Calculated properties

Compound	Space group	Case	measured	Functional	Remark	Result
Cd₂MgSeTe₂ (010)	Cm	film thickness 9.0 Å	-	r2SCAN	-	electron affinity 3.67 eV
silver indium telluride	R3̄m	neutral antisite Te on the In sublattice (Te_In), 28-atom cell, chemical potentials of the pure elements	-	PET-OMat-S (machine-learned potential)	-	ΔE_f 0.66 eV
phenacite-type germanium nitride (0001)	-	film thickness 4.7 Å	-	r2SCAN	-	electron affinity 5.57 eV
Be₂CaCS (112̄0)	P3m1	film thickness 5.1 Å	-	PBE	-	average nearest-neighbor distance ⟨d_NN⟩ 1.943 angstrom; distance between the top and bottom atomic planes of the slab 3.892 angstrom; shortest interatomic distance 1.663 angstrom
MnLiAs (100)	P4/nmm	film thickness 5.7 Å	-	PBEsol	not the ground state	WF 3.33 eV
GeSi₃	Pmn2₁	neutral Ge vacancy (V_Ge), biaxially strained by +1.5% in the (001) plane, cell of 32 atoms	-	HSE06	-	calculated E_gap (HOMO-LUMO) 0.000 eV; net μ_spin per cell 0.000 μB; maximum local spin moment 0.000 μB
chalcopyrite zinc germanium arsenide	-	Cd substitutional on Zn (Cd_Zn), 1/8 substitution	-	PBE+D3	doubtful: it includes the strain energy of another functional's geometry	ΔE_sub 0.39 eV
α-MoO3	Pnma	sheet, 2 layers	MoO3 (orthorhombic alpha-MoO3, Pnma): smallest direct gap = 3.2 eV (nanostructure, diffuse reflectance spectroscopy)	PBE0@PBE	-	calculated smallest direct gap 4.856 eV
In₂Ba₄S₅Te₂	P4/mbm	neutral In vacancy (V_In), 26-atom supercell	-	LAK	-	calculated widest DOS gap near the Fermi level E_F 1.523 eV; calculated E_gap (HOMO-LUMO) 0.509 eV
Cu₂LaGe₂	I4/mmm	-	-	PBE	-	mean density of states in a window of roughly ±0.2 eV centred on E_F 0.288 states/eV per atom
magnesium germanium phosphide (010)	Pna2₁	film thickness 4.1 Å	-	r2SCAN	-	electron affinity 4.16 eV
Sc₂SeTe₂	R3̄m	2D sheet, number of layers: 2	-	rev-vdW-DF2	-	ionization energy 5.35 eV